{"formula": "InGa2NAs2", "sg": "Imm2, #44", "xc": "r2SCAN meta-GGA", "remark": "without LO-TO splitting", "highest zone-center phonon [cm⁻¹]": 443}
{"formula": "wurtzite GaP", "sg": "P63mc", "case": "+1.5% biaxial strain in the (11-20) plane", "xc": "rMS-RPBEl", "energy relative to the unstrained cell [meV/atom]": 6.180, "mean in-plane stress, positive in tension [GPa]": 2.989}
{"formula": "HgCd4Se4Te", "sg": "Imm2, #44", "xc": "DFT-LDA", "formation energy [eV per atom]": -0.42}
{"formula": "SrCaNH", "sg": "R3m, #160", "xc": "DFT (PBEsol)", "static dielectric constant": 18.6}
{"formula": "CaNiRuGe2", "sg": "I-4m2, #119", "xc": "HSE06 hybrid DFT", "theoretical band gap [eV]": 0.00}
{"formula": "SrAg2GaSn", "sg": "I4mm, #107", "xc": "SevenNet-0 (machine-learned potential)", "formation energy [eV per atom]": -0.37}
{"formula": "TiSi2-type RuAl2", "case": "[010] axis strained uniaxially by -1.5%", "xc": "MACE-MPA-0 (machine-learned potential)", "lowest optical phonon at the zone centre (negative if imaginary) [cm⁻¹]": 129.8}
{"formula": "Ga4PAs3", "sg": "P-4m2, #115", "xc": "r2SCAN+D4", "theoretical band gap [eV]": 1.25, "experiment": "Ga4PAs3 (alloy, F-43m): band gap 1.72 eV (film, photoluminescence)"}